First-principles data

When Pt2GeSi in Pmc21 is calculated with DFT (LDA), the volume is 15.3 Å³ per atom.
When trigonal SnSi5C6 in P3m1, No. 156 is calculated with DFT-PBEsol, the calculated widest gap near the Fermi level is 0.665 eV and the calculated gap between filled and empty levels is 0.665 eV.
When a thin film exposing the (11-20) face of ordered GaP0.5Sb0.5 (about 8 Å thick, with bismuth in place of the outermost antimony) is calculated with DFT-PBE, the mean distance to the nearest neighbour is 2.446 Å, the height between the outermost atoms is 7.503 Å and the distance from a replaced site to the nearest atom of the rest of the film is 2.699 Å.
When the tetragonal FeNi2(100) surface in I4/mmm, No. 139 (6.3 Å thick layer) is calculated with DFT-PBE, the work function is 4.30 eV.
We ran SevenNet-l3i5 (machine-learned potential) on Nb2WCN2 in Amm2 (remark: without LO-TO splitting) and found that its highest zone-center phonon is 593 cm⁻¹.
We ran MACE-MPA-0 (machine-learned potential) on purple plague (gold dialuminide) and found that its volume is 18.5 Å³ per atom. When it is measured, the volume is 18.00 Å³/atom (diffraction).
When a sheet of MoWS2Se2 is calculated with DFT-r2SCAN, the calculated band gap is 1.80 eV.
We ran HSE06@PBE on trigonal hafnium(IV) oxide in P-3m1, No. 164 and found that its calculated smallest direct gap is 6.739 eV. Measurements on HfO2 (phase not stated) find a smallest direct gap of 5.9 eV.
We ran r2SCAN+D3(BJ)-ATM on an ultrathin sheet of monoclinic TiSnS2Se2 in Pm, No. 6 (3-layer stack) (remark: doubtful) and found that its cleavage energy is 0.27 J/m².
When tellurium replacing selenium (site 1 of 3) in monoclinic dialuminum triselenide in Cc, No. 9 (site fraction 1/18) is calculated with DFT-PBEsol, the substitution energy is 0.87 eV.
We ran DFT-PBEsol on the orthorhombic RuAuGe2(100) surface in Pmn2_1, No. 31 (7.3 Å thick layer) and found that its mean distance to the nearest neighbour is 2.424 Å, its distance between the film's outermost nuclei is 6.409 Å and its shortest distance between two atoms is 2.343 Å.
When indium replacing germanium (site 1 of 2) in tetragonal YGe2NbO8 in I-4, No. 82 (site fraction 1/4) is calculated with SCAN (remark: doubtful: it includes the strain energy of another functional's geometry), the substitution energy is 1.74 eV.
We ran DFT-PBEsol on the tetragonal Li4RhH4(001) surface in I4/m, No. 87 (6.1 Å thick layer) and found that its calculated band gap is 0.00 eV.
We ran DFT (LDA) on the tetragonal indium monobismuthide(100) surface in P4/nmm, No. 129 (7.3 Å thick layer) and found that its surface energy is 0.57 J/m².
We ran HSE06@PBE on an ultrathin sheet of rhombohedral InSbSeTe2 in R3m, No. 160 (2-layer stack) and found that its calculated band gap is 0.71 eV.
When the tetragonal SrNi2Ge2(100) surface in I4/mmm, No. 139 (4.1 Å thick layer) is calculated with DFT-PBEsol, the work function is 3.68 eV.
We ran rigid-ion Morse (force field) on ZrO2 in P42/nmc (remark: doubtful) and found that its volume is 11.0 Å³ per atom. In experiments on it, the volume is 11.13 Å³/atom (diffraction).
We ran LAK on orthorhombic ordered Al0.75Ga0.25Te0.75Se0.25 in Immm, No. 71 (remark: doubtful: it includes the strain energy of another functional's geometry) and found that its formation energy is -0.11 eV per atom.
We ran PBE+D3(BJ) on monoclinic ZrSnS2Se2 in P2/m, No. 10 and found that its lattice constant a is 5.863 Å, its lattice constant b is 3.709 Å, its lattice constant c is 6.598 Å, its density is 5.010 g/cm³, its mean distance to the nearest neighbour is 2.621 Å and its β of the conventional cell is 93.67 °.
When trigonal WTi3Se5S3 in P3m1, No. 156 is calculated with rVV10, the formation energy is -0.95 eV per atom.
We ran DFT-r2SCAN on rhombohedral PdPt3As8 in R-3, No. 148 and found that its volume is 18.1 Å³ per atom.
When orthorhombic LiBC5 in Amm2, No. 38 is calculated with PET-OMat-S (machine-learned potential), the formation energy is -0.21 eV per atom.
We ran PET-OMAD-S (machine-learned potential) on the rhombohedral TiTaC2(11-20) surface in R-3m, No. 166 (4.6 Å thick layer) and found that its surface energy is 3.99 J/m².
We ran DFT-PBEsol on lead replacing scandium in orthorhombic ScCuSTe in Pmm2, No. 25 (site fraction 1/8) and found that its substitution energy is 4.19 eV.
We ran DFT-PBEsol on PtNiGe2 in P21/m and found that its lattice constant a is 5.454 Å, its lattice constant b is 3.596 Å, its lattice constant c is 5.994 Å, its density is 11.27 g/cm³, its mean distance to the nearest neighbour is 2.390 Å and its β of the conventional cell is 90.10 °.
When cubic Cs3SF in Pm-3m, No. 221 is calculated with r2SCAN+D4, the highest zone-centre vibration of the computed cell is 248.0 cm⁻¹.
When arsenic replacing tin (next to 2 Si and 2 Sn) in monoclinic ordered Si0.5Ge0.125Sn0.375 in P2, No. 3 (site fraction 1/12) is calculated with DFT (LDA), the substitution energy is 0.05 eV.
When LaCuOSe in P4/nmm is calculated with MACE-MPA-0 (machine-learned potential), the formation energy is -2.10 eV per atom.
When a neutral boron vacancy in AlB2-type hafnium diboride (24-atom simulation cell, Hf-rich chemical potentials) is calculated with DFT-r2SCAN, the formation energy is 2.11 eV.
We ran DFT-PBEsol on platinum replacing ruthenium (site 3 of 5) in trigonal ReRu in P3m1, No. 156 (doped with 20% platinum) and found that its lattice constant a is 2.733 Å, its lattice constant c is 21.80 Å, its mean distance from the doped site to its 12 nearest neighbours is 2.745 Å and its change in volume per atom is 1.132 %.
When a neutral native nitrogen interstitial in trigonal Ta6C2N in P312, No. 149 (27-atom supercell) is calculated with DFT-PBE, the largest shift of a host atom is 0.104 Å.
When scandium replacing lanthanum in orthorhombic LaYAl2O6 in Imm2, No. 44 (site fraction 1/4) is calculated with AM05 (remark: doubtful: it includes the strain energy of another functional's geometry), the substitution energy is 1.18 eV.